DFT results

[RPBE] bcc antimony: volume = 27.7 Å³/atom; vs measured: Sb (R-3m): volume = 30.21 Å³/atom (299 K, diffraction)
[MACE-MPA-0 (machine-learned potential)] TaWCo6 (P-6m2, No. 187): lowest optical phonon at the zone centre (negative if imaginary) = 94.16 cm⁻¹
[HSE06@PBE] 4H-silicon carbide, -1.5% biaxial strain in the (10-10) plane: calculated band gap = 3.13 eV; vs measured: unstrained SiC (4H, P63mc): band gap = 3.23 eV (indirect)
[r2SCAN meta-GGA] Mn6RuPtN2 (P4/mmm), +1.5% biaxial strain in the (001) plane: net moment = 1.91 μB/atom
[PET-OMAD-S (machine-learned potential)] Hf2S3Se (P3m1) (remark: doubtful: it includes the strain energy of another functional's geometry): energy of formation = -1.53 eV/atom
[HSE06@PBE] alpha-Ga2O3 (R-3c), -1.2% uniaxial strain along [11-20]: calculated band gap = 4.45 eV; vs measured: unstrained Ga2O3 (α, corundum, R-3c): band gap = 5.1 eV
[DFT-LDA] Sn2PbSi (R3m, No. 160): volume = 31.1 Å³/atom
[r2SCAN meta-GGA] HfSSe (C2/m): calculated band gap = 0.72 eV